Computed values

Q: What does MACE-MPA-0 (machine-learned potential) give for TiPd₇Cu₄ (No. 164)?
A: The minimum optical phonon frequency ω_min at the Γ point (imaginary modes negative) is 52.21 1/cm.

Task: estimate the hybrid DFT (HSE06) result for substitutional silver on the copper site in SrAu₄CuGa₂ (No. 166) (1/4 substitution).
Answer: energy of substitution 0.42 eV

Task: estimate the MS2 result for the (110) facet of CsZnI₃ (No. 12) (8.2 Å slab).
Answer: E_vac − E_VBM 6.21 eV

Q: What does DFT-PBEsol give for the (11-20) facet of Zn₂In₂O₅ (No. 160) (5.2 Å slab)?
A: The calculated minimum direct band gap is 0.758 eV.

Task: estimate the hybrid DFT (HSE06) result for the (11-20) facet of YbZn₂As₂ (No. 164) (4.1 Å slab).
Answer: E_vac − E_VBM 4.74 eV

Task: estimate the DFT-PBEsol result for CaCu₈As₄ (No. 87).
Answer: minimum optical phonon frequency ω_min at the Γ point (imaginary modes negative) 63.11 1/cm

Task: estimate the DFT (r2SCAN) result for YNb₂Ru₃ (No. 123).
Answer: length of lattice vector a 3.163 Å and c-axis lattice parameter 10.36 Å

Task: estimate the hybrid DFT (HSE06) result for W substituting for Cd in chalcopyrite CdSnAs2 (I-42d) (1 in 8) (remark: doubtful: it includes the strain energy of another functional's geometry).
Answer: energy of substitution 3.31 eV

Q: What does PET-OMat-S (machine-learned potential) give for a sheet of ordered MoSe₀.₅Te₁.₅ (No. 6) (1-layer-thick film) (remark: doubtful: it includes the strain energy of another functional's geometry)?
A: The formation energy from the elements is -0.36 eV per atom.

Task: estimate the HSE03 result for the (010) facet of magnesium sesquicarbide (No. 12) (14.0 Å slab).
Answer: E_vac − E_VBM 4.47 eV

Q: What does r2SCAN+D3(BJ) give for a sheet of 1T-SnSSe (5-layer slab) (remark: doubtful)?
A: The E_vac − E_CBM is 6.17 eV.

Task: estimate the PET-MAD-S 1.6 (machine-learned potential) result for substitutional iodine on the selenium site in ordered Mg₀.₂₅Hg₀.₇₅Se (No. 215) (1/16 substitution).
Answer: energy of substitution -0.21 eV

Q: What does HISS give for the (100) facet of V₅Au (No. 65) (4.4 Å slab)?
A: The near-Fermi-level density of states (DOS, window half-width ≈ 0.2 eV) is 0.778 states/eV per atom.

Q: What does DFT (r2SCAN) give for the (001) facet of Fe₅Co₆Si (No. 71) (17.7 Å slab)?
A: The surface energy γ is 2.76 J/m2.

Q: What does DFT (r2SCAN) give for Cd3Hg2SeTe4 (Imm2)?
A: The volume per atom is 34.1 A^3/atom.

Task: estimate the DFT-PBEsol result for La₂RhBi₄ (No. 115).
Answer: near-Fermi-level density of states (DOS, window half-width ≈ 0.4 eV) 0.729 states/eV per atom

Task: estimate the DFT (r2SCAN) result for substitutional silicon on the gallium site (site 4 of 7) in Ga₇AlN₆As₂ (No. 156) (1/21 substitution).
Answer: energy of substitution 0.43 eV

Q: What does MACE-MPA-0 (machine-learned potential) give for rutile titanium dioxide (No. 136)?
A: The volume per atom is 10.7 A^3/atom.
In the lab, TiO2 (P42/mnm) shows a volume of 10.40 Å³/atom (diffraction).

Q: What does DFT (r2SCAN) give for the (100) facet of SrRhGa₃ (No. 107) (13.0 Å slab) (remark: doubtful: the cell's symmetry or starting geometry may have kept it from a lower structure)?
A: The work function is 3.55 eV.

Task: estimate the DFT-PBEsol result for a (001) film of HfSnO4 (about 10 Å thick (on the ordered crystal's own axes)).
Answer: E_vac − E_VBM 6.79 eV

Q: What does DFT-PBEsol give for substitutional strontium on the calcium site in CaTaAs₂ (No. 166) (1/7 substitution)?
A: The near-Fermi-level density of states (DOS, window half-width ≈ 0.4 eV) is 0.433 states/eV per atom.

Task: estimate the r2SCAN+SOC result for the (110) facet of Sr₂Ca₂Mg (No. 139) (14.7 Å slab).
Answer: work function 2.76 eV

Q: What does DFT (r2SCAN) give for the (010) facet of Al₂PN (No. 8) (15.6 Å slab)?
A: The E_vac − E_VBM is 5.72 eV.

Q: What does hybrid DFT (HSE06) give for the (11-20) facet of Ta₂NbWC₂ (No. 156) (7.7 Å slab)?
A: The near-Fermi-level density of states (DOS, window half-width ≈ 0.2 eV) is 0.424 states/eV per atom.

Q: What does HSEsol give for a neutral gallium self-interstitial in BaGa (No. 194) (24 atoms per supercell) (remark: doubtful)?
A: The near-Fermi-level density of states (DOS, window half-width ≈ 0.4 eV) is 0.653 states/eV per atom.

Task: estimate the vdW-DF-cx result for a neutral vacancy on the lead sublattice in Pb₂CdS₃ (No. 164) (24-atom cell, chemical potentials of the pure elements) (remark: doubtful: it includes the strain energy of another functional's geometry).
Answer: E_form 2.63 eV

Q: What does MACE-MPA-0+D3(BJ) (machine-learned potential) give for the (11-20) surface of CsLiSnCl6 (P312) (6.5 Å film)?
A: The surface energy γ is 0.16 J/m2.

Q: What does DFT-PBEsol give for the (110) facet of TiNb₂Mo (No. 216) (6.8 Å slab)?
A: The work function is 4.67 eV.

Task: estimate the DFT (r2SCAN) result for a neutral vacancy on the aluminum sublattice (11-fold site) in CrCoAl₅ (No. 123) (28-atom cell, chemical potentials of the pure elements) (remark: doubtful: it includes the strain energy of another functional's geometry).
Answer: E_form 2.18 eV

Q: What does DFT (r2SCAN) give for Sn substituting for C in Si4CGe3 (Pmm2) (1 in 4)?
A: The length of lattice vector a is 3.774 Å, the cell length b is 7.576 Å, the c-axis lattice parameter is 5.328 Å, the avg. dopant–NN distance (4 neighbors) is 2.550 Å and the ΔV_atom/V_atom is 5.712 %.

Task: estimate the DFT (r2SCAN) result for substitutional tin on the gallium site in Na₃GaI₄ (No. 139) (1/4 substitution).
Answer: energy of substitution 1.48 eV

Task: estimate the v2-sregTM result for the (110) facet of YScIrNi (No. 216) (11.6 Å slab).
Answer: work function 3.62 eV